Simulation summary

PET-OMat-S (machine-learned potential) run on Ni2IrRu7 (P3m1) finished: mean atomic volume = 13.4 Å^3/atom
r2SCAN meta-GGA run on ditantalum silicide (I4/mcm), +2.4% uniaxial strain along [110], other dimensions held finished: D(E) averaged from about 0.2 eV below to about 0.2 eV above E_F = 0.499 states/eV per atom, strain energy = 11.05 meV atom⁻¹, axial stress under uniaxial loading (tensile positive) = 8.976 GPa
r2SCAN+D3(BJ) run on Sn3Zr2Se10 (C2/m), -1.6% uniaxial strain along [010] finished: mean atomic volume = 26.0 Å^3/atom
r2SCAN meta-GGA run on Ga3PdPt2LaCa2 (Amm2) finished: mean atomic volume = 20.5 Å^3/atom
HSE06+D3 run on C6H6IP (P2_1/m), -0.8% uniaxial strain along [010] finished: calculated min. direct gap = 3.863 eV
HSE06 hybrid DFT run on epsilon-iron monosilicide finished: lattice parameter a = 4.383 Å, calculated density = 6.621 g/cc, mean NN distance = 2.239 Å, shortest center-to-vertex distance in the Fe coordination polyhedron = 2.239 Å, longest Fe–neighbour distance in the first coordination sphere = 2.688 Å; vs lab value: a = 4.49 Å (B20, powder, mechanically alloyed, formed alongside B2 Fe(Al,Si)), density 6.2 g/cm³ (ε (cubic), 300 K)
PET-OMAD-S (machine-learned potential) run on Au2Mg2Ba (I4/mmm) finished: arithmetic mean of the Voigt and Reuss shear moduli = 17.77 GPa, Hill Young's modulus E_H = 47.53 GPa, elastic stiffness constant C11 = 65.49 GPa, elastic stiffness constant C12 = 38.74 GPa, elastic stiffness constant C13 = 38.71 GPa, elastic stiffness constant C33 = 76.76 GPa
MACE-MPA-0 (machine-learned potential) run on Zn2HgSnTe2Se2 (P1) finished: K_0 = 23 GPa
HSE06 hybrid DFT run on CuPd (Pmmn), on the lattice of PdAg finished: calculated bandgap energy = 0.00 eV; vs lab value: unstrained CuPd (Pm-3m): band gap 0 eV (metallic, no gap)
DFT-LDA run on Fe3Ge (Fm-3m) finished: mean atomic volume = 10.8 Å^3/atom; vs lab value: Fe3Ge (P63/mmc): volume 12.21 Å³/atom (diffraction)
LDA+SOC run on Ga3AlAu4Zr4 (P-43m), +3% uniaxial strain along [001], other dimensions held finished: strain energy = 10.34 meV atom⁻¹, axial stress under uniaxial loading (tensile positive) = 5.434 GPa
WC run on VLiC2O6 (R-3) finished: magnetic moment = 0.20 Bohr magnetons per atom
r2SCAN meta-GGA run on Zn2CdMg2Se5 (I-4m2) finished: enthalpy of formation = -1.06 eV/atom
MACE-MPA-0 (machine-learned potential) run on PtNi3Co2Ge6 (Pm) finished: arithmetic mean of the Voigt and Reuss shear moduli = 38.22 GPa, Hill Young's modulus E_H = 104.9 GPa, Voigt-Reuss-Hill Poisson ratio ν_VRH = 0.372, longitudinal sound speed in the polycrystalline material = 4.491 km s⁻¹, S-wave velocity of the polycrystalline material = 2.025 km s⁻¹, θ_D from the mean sound velocity = 283.9 K
rVV10 run on C8H18N2Te4 (C2/m), +0.75% biaxial strain in the (100) plane (remark: doubtful: the cell isn't fully relaxed) finished: calculated min. direct gap = 0.865 eV
DFT (PBEsol) run on Ni2Pt3Pd2 (I4mm) finished: calculated density = 15.95 g/cc, mean NN distance = 2.591 Å, lattice parameter a = 2.721 Å, cell length c = 25.75 Å, average Pd-site bond length (12 nearest neighbors) = 2.723 Å
HSE06 hybrid DFT run on Sn2Pb5Te7 (Immm), Immm order with 29% unlike pairs (remark: doubtful: it includes the strain energy of another functional's geometry) finished: energy difference ΔE with respect to the Immm arrangement having 48% dissimilar-atom pairs = -0.173 meV atom⁻¹
DFT (PBEsol) run on SrLi2GeSe4 (I-42m) finished: mean atomic volume = 23.6 Å^3/atom
MS2 run on Ir5Sc4Y (P4/mmm) (remark: doubtful: it includes the strain energy of another functional's geometry) finished: enthalpy of formation = -0.90 eV/atom
r2SCAN+D3(BJ) run on W3TaS5Se3 (Cm), -2% biaxial strain in the (100) plane finished: longest S–neighbour distance in the first coordination sphere = 2.436 Å, strain perpendicular to the (100) plane = 0.713 %
r2SCAN meta-GGA run on PbCuHf (Pnma), -2% biaxial strain in the (100) plane finished: longest Hf–neighbour distance in the first coordination sphere = 3.314 Å, strain perpendicular to the (100) plane = 1.979 %
SevenNet-l3i5 (machine-learned potential) run on Co8Ru4W2AlNb (I4mm) finished: enthalpy of formation = -0.12 eV/atom
HSE06 hybrid DFT run on CoCdF5 (Immm), +1.2% shear strain between [010] and [001] finished: largest local magnetic moment (spin contribution) = 3.338 Bohr magnetons, strain energy = 0.056 meV atom⁻¹, shearing stress (τ) = 0.041 GPa
DFT (PBEsol) run on Nb2TaSi6 (C222) finished: D(E) averaged from about 0.4 eV below to about 0.4 eV above E_F = 0.321 states/eV per atom